GaSb3SeTe5 (Pm) by r2SCAN+rVV10 -> formation energy -0.18 eV atom⁻¹
orthorhombic V-W-Pt compound VWPt2 (Cmmm, #65) by DFT (r2SCAN) -> average DOS within approximately ±0.2 eV of the Fermi level 0.783 states/eV per atom, average vF 3.892 10⁵ m/s, directionally averaged bare plasma frequency 5.939 eV, bulk resistivity × MFP, directional mean 8.079 10⁻¹⁶ Ω m²
monoclinic hafnium zirconium oxide (HfZrO4) (C2/m, #12) by hybrid DFT (HSE06) -> calculated Eg^dir 6.019 eV
cubic Ta-Ag compound Ta3Ag (Pm-3n, #223) by hybrid DFT (HSE06) -> volume 17.8 Å3/atom
2H-WTe2 (P63/mmc), +2% uniaxial strain along [0001], other dimensions held by hybrid DFT (HSE06) -> calculated Eg^dir 1.360 eV
orthorhombic W3S8O (Cmmm, #65), at 4 GPa by GFN1-xTB (tight binding) (remark: without LO-TO splitting) -> top zone-centre optical mode 652 1/cm
tetragonal cobalt silicide (CoSi2) (I4/mcm, #140) by DFT (PBEsol) -> volume 11.8 Å3/atom; vs experiment: CoSi2 (Fm-3m): volume 12.87 Å³/atom (diffraction)
trigonal Fe-Al compound Fe2Al3 (P-3m1, #164) by DFT (r2SCAN) (remark: not the ground state) -> average DOS within approximately ±0.2 eV of the Fermi level 0.414 states/eV per atom, degree of spin polarisation around EF -43.19 %, largest local magnetic moment (spin contribution) 2.322 μB
In2S (Cmcm) by PET-OMat-S (machine-learned potential) -> volume 26.2 Å3/atom
HgZn3Se2Te2 (R3m) by MACE-MPA-0 (machine-learned potential) -> VRH shear modulus G 18.25 GPa, Young's modulus (Voigt–Reuss–Hill average) 48.15 GPa, single-crystal elastic constant C11 72.10 GPa, single-crystal elastic constant C12 31.54 GPa, single-crystal elastic constant C13 26.99 GPa, single-crystal elastic constant C33 85.14 GPa
monoclinic zirconium carbide (Zr6C5) (C2/m, #12), constrained to the Ti6C5 lattice by DFT (r2SCAN) -> average DOS within approximately ±0.4 eV of the Fermi level 0.217 states/eV per atom
rhombohedral magnesium mercury zinc selenide (MgHgZn3Se5) (R3m, #160) by DFT (r2SCAN) (remark: without LO-TO splitting) -> top zone-centre optical mode 319 1/cm